Calculated properties

formula, space group, functional, volume per atom [A^3/atom], measured
magnesite (magnesium carbonate), R-3c, rev-vdW-DF2, 9.6, volume = 9.32 Å³/atom (diffraction)
Ta2MoN3, P-6m2, DFT-r2SCAN, 10.6, -